Task: estimate the r2SCAN meta-GGA result for K2FeSiO4 (Pc, #7).
Answer: magnetization M 0.0 μ_B/atom

Task: estimate the r²SCAN+rVV10 result for Mg2Cd2SeS3 (R-3m, #166).
Answer: calculated density 4.79 g/cm3, formation energy with respect to competing phases 53 meV/atom and cohesive energy E_c 3.45 eV per atom

Q: What does PBE+U give for CaCo(TeO3)2 (P21/c)?
A: The magnetization M is 0.0 μ_B/atom.

Q: What does r²SCAN+rVV10 give for W2O3Cl4 (C2/m, #12)?
A: The shear modulus G is 22 GPa and the modulus of elasticity is 56 GPa.

Q: What does r2SCAN meta-GGA give for orthorhombic perovskite BaZrS3?
A: The shear modulus G is 36 GPa and the modulus of elasticity is 94 GPa.
In the lab, it shows a Young's modulus of 84.2 GPa (single crystal, nanoindentation).

Q: What does r2SCAN meta-GGA give for LiNbRhGa (F-43m)?
A: The V/N is 14 Å³ per atom.

Q: What does DD-RSH-CAM with spin-orbit coupling give for defect stannite ZnIn2Se4?
A: The theoretical DD-RSH-CAM direct–fundamental gap difference E_g,dir − E_g is 0.00 eV.

Q: What does r2SCAN meta-GGA give for Cs3K2Os2O11 (P1, #1)?
A: The V/N is 20 Å³ per atom.

Task: estimate the r2SCAN meta-GGA result for Mn2Ni2GeSi (Pmc21).
Answer: formation enthalpy -0.4 eV per atom

Task: estimate the r2SCAN meta-GGA result for ScZrP (Pnma).
Answer: formation enthalpy -1.2 eV per atom

Task: estimate the HSEsol result for CsAgBr3 (I4/mmm).
Answer: V/N 32 Å³ per atom

Q: What does r2SCAN meta-GGA give for Pd(BF4)F (P4/n, #85)?
A: The formation enthalpy is -2.3 eV per atom.

Q: What does r²SCAN+D4 give for AgHgOI (I212121)?
A: The formation enthalpy is -0.3 eV per atom.

Q: What does r2SCAN meta-GGA give for MnTiF5 (P-1, #2)?
A: The formation enthalpy is -3.3 eV per atom.

Task: estimate the r2SCAN meta-GGA result for Ti8Nb (P-62m, #189).
Answer: V/N 17 Å³ per atom

Task: estimate the r²SCAN+U+rVV10 result for RbNiWCl6 (P-6m2, #187).
Answer: maximum atomic magnetic moment μ_max 1.82 μB, saturation magnetization 0.00 T and energy by which FM order is favored over the best competing order -77 meV per magnetic atom